First-principles data

According to PBEsol, InHF$_2$ [P4/mmm, no. 123] (-1.6% biaxial strain in the (001) plane) has a lattice constant a of 4.134 Å, a lattice constant c of 3.691 Å, a density of 4.049 g/cm³, a mean distance to the nearest neighbour of 1.956 Å, a shortest distance from F to its first shell of neighbours of 2.067 Å and a longest distance from F to its first shell of neighbours of 2.067 Å. According to PBEsol, La$_2$O$_2$Se [P-3m1, no. 164] (-2% uniaxial strain along [0001]) has a volume of 20.0 Å³/atom. Measurements on unstrained La2O2Se (P-3m1) find a volume of 20.44 Å³/atom (diffraction). According to PBEsol, ordered Sc$_{0.5}$Al$_{0.5}$N [R-3m, no. 166] has a lowest optical phonon at the zone centre (negative if imaginary) of 217.3 cm⁻¹ and a mean electronic relative permittivity of 8.112. According to PBEsol, a 2D form of ordered VSe$_{1.5}$Te$_{0.5}$ (+2.4% biaxial strain in its plane) has a largest spin moment on one atom of 0.947 μB, an energy relative to the unstrained cell of 9.819 meV/atom and a mean in-plane stress, positive in tension of 2.026 N/m. According to SevenNet-l3i5 (machine-learned potential), HfNbNi2 [P4/mmm] has an elastic constant C44 of 28.02 GPa, a Poisson's ratio (Hill average) of 0.423, a longitudinal speed of sound in a polycrystal of 4.480 km/s, a transverse speed of sound in a polycrystal of 1.635 km/s and an elastic Debye temperature of 221.7 K. At the PBE+D3(BJ) level, ordered In$_{0.25}$Ga$_{0.75}$Te [P3m1, no. 156] (-0.8% biaxial strain in the (0001) plane) shows a volume of 30.7 Å³/atom. According to PBEsol, Sc$_2$InN$_3$ [P-3m1, no. 164] (-1% biaxial strain in the (10-10) plane) has a lowest optical phonon at the zone centre (negative if imaginary) of 80.16 cm⁻¹, a mean electronic relative permittivity of 9.649 and a long-wavelength refractive index (mean over directions) of 3.106. According to revPBE, Al$_2$Cu [P-3m1, no. 164] has a lowest optical phonon at the zone centre (negative if imaginary) of 151.6 cm⁻¹.